Calculated properties

rhombohedral Ga2Al3P2N3 (space group R3m, rhombohedral) by PET-MAD-S 1.6 (machine-learned potential) (remark: without LO-TO splitting) → highest phonon wavenumber at q = 0 (without LO–TO splitting) 752 cm⁻¹
monoclinic CsK2Na2H5 (space group C2/m, monoclinic) by LDA → conduction-band effective mass 0.58 m_e
orthorhombic In2SeBr3Cl (space group Fmm2, orthorhombic) by PBEsol → mean atomic volume 31.9 Å³/atom
monoclinic Li3H3P2 (space group Pm, monoclinic) by LDA (remark: doubtful: it includes the strain energy of another functional's geometry) → enthalpy of formation -0.39 eV atom⁻¹
hexagonal Ti6AgGe (space group P-6m2, hexagonal) by PET-OMat-S (machine-learned potential) → arithmetic mean of the Voigt and Reuss shear moduli 44.76 GPa, modulus of elasticity (Hill average) 119.1 GPa, stiffness matrix element C11 172.9 GPa, stiffness matrix element C12 96.07 GPa, stiffness matrix element C13 80.70 GPa, stiffness matrix element C33 191.8 GPa
tetragonal ZrAgSn (space group I4mm, tetragonal), on the lattice of ZrAgAl by PBEsol → in-plane ρ0 × λ (⊥ c) 10.40 10⁻¹⁶ Ω m², (ρλ)_c 23.50 10⁻¹⁶ Ω m²
cubic AlCo2Ga (space group Fm-3m, cubic) by HISS → DOS within ~0.2 eV of EF 0.204 states/eV per atom, mean Fermi velocity ⟨vF⟩ 4.259 10⁵ m/s
Mg2HgZnTe4 (space group Pmm2) by PBEsol (remark: doubtful) → static relative permittivity 11.7
monoclinic Rb2KTlCl4 (space group P2/m, monoclinic), on the lattice of Rb2KTlBr4 by HSE06 → calculated minimum direct band gap 5.155 eV
rhombohedral Ga4AlP3As2 (space group R3m, rhombohedral), +3% biaxial strain in the (10-10) plane by PBEsol (remark: doubtful) → one-third of the trace of the high-frequency dielectric tensor 11.74, isotropically averaged refractive index n(λ → ∞) 3.426
cubic FeNbF6 (space group Fm-3m, cubic), -0.5% biaxial strain in the (001) plane by LDA → mean atomic volume 15.2 Å³/atom; vs lab value: unstrained FeNbF6 (R-3): volume = 14.92 Å³/atom (diffraction)
orthorhombic NaLi2Zr3Rh3Sn3 (space group Imm2, orthorhombic) by SG4 → mean atomic volume 16.8 Å³/atom
orthorhombic SnCdSe2 (space group Pmmn, orthorhombic), on the lattice of SnZnSe2 by sX-LDA → calculated bandgap 0.00 eV
tetragonal La4GeP (space group P4/mmm, tetragonal) by PET-MAD-S 1.6 (machine-learned potential) → mean atomic volume 30.5 Å³/atom
monoclinic In3Al3P5Sb (space group Cm, monoclinic) by r2SCAN → mean atomic volume 24.4 Å³/atom
CdZnGeSe4 (space group I-4), +2.4% uniaxial strain along [100] by DD-RSH-CAM → calculated minimum direct band gap 2.109 eV